First-principles data

r2SCAN+rVV10 predicts that a (001)-oriented surface of ZrTiO4 (zirconium titanate) (I4_1/a, #88) has a surface energy γ of 1.4 J m-2.
DFT (r2SCAN) predicts that Th3P4-type trititanium tetranitride (temperature: 300, carriers: electrons, doping: 19) has an AMSET peak σS² along the most favourable axis divided by σS² along the least favourable axis at equal n-type doping and 300 K of 1.0, a zT_max (n-type, 300 K, assumed κ_lat) of 0.64, a CBM deformation potential E_def of 1.8 eV, an electronic dielectric constant supplied to AMSET of 17.2 and a relative permittivity εr (static, AMSET input) of 77.3.
hybrid DFT (HSE06) gives BeGeN2 (Pna2_1, #33) a computed smallest valence-to-conduction band separation at the same k-point of 5.10 eV, a computed electronic band gap Eg with SOC included of 5.09 eV, a mass density of 4.99 g cm⁻³ and an energy above the convex hull of competing phases of -150 meV atom⁻¹. As measured, BeGeN2 (Pmc21) has a band gap of 4.9 eV (powder, diffuse reflectance).
DFT (r2SCAN) gives NaLaSn2(P2S6)2 (P1, #1) a mass density of 3.23 g cm⁻³, an energy above the convex hull of competing phases of 5 meV atom⁻¹ and a cohesive energy per atom of 3.80 eV/atom.
DFT (r2SCAN) gives CsLaNi4P4 (P4/nmm, #129) a mass density of 5.64 g cm⁻³, an energy above the convex hull of competing phases of 38 meV atom⁻¹, a cohesive energy per atom of 4.48 eV/atom and an electronic DOS g(EF) of 0.58 per eV per atom.
strained cells' levels (r2SCAN, without spin-orbit coupling) gives Ba4PtP2 (I-42d, #122) (temperature: 600, bands: hse06, carriers: electrons, doping: 19) a CBM deformation potential E_def of 2.3 eV.
DFT (r2SCAN) predicts that Mo3C2 (R-3m, #166) has a net magnetization of 0.0 Bohr magnetons per atom.
r2SCAN+rVV10 predicts that In3SbSe2 (I4/mmm, #139) has a mass density of 6.73 g cm⁻³, an energy above the convex hull of competing phases of 64 meV atom⁻¹, a cohesive energy per atom of 3.13 eV/atom and an electronic DOS g(EF) of 0.30 per eV per atom.
r2SCAN+rVV10 predicts that a (110)-oriented surface of LaBN2 (Cmc2_1, #36) has a surface energy γ of 1.2 J m-2.
DFT (LDA) gives RbK4Li2Te2 (Pnma, #62) (compare: mixture) a V0 (LDA) of 39.97 Å^3/atom and an E_f (LDA) of -0.719 eV/atom.
DFT (r2SCAN) predicts that Heusler Co2MnSn has a mass density of 9.17 g cm⁻³ and an electronic DOS g(EF) of 0.39 per eV per atom.
DFT (r2SCAN) gives Mn2FeCo2 (I4/mmm, #139) a largest local moment of 3.38 Bohr magnetons, a saturation magnetic polarisation Js of 0.00 T, an absolute value of the spin polarization at EF of 0.00 % and an energy change from FM to the most stable non-FM ordering of -90 meV per magnetic atom.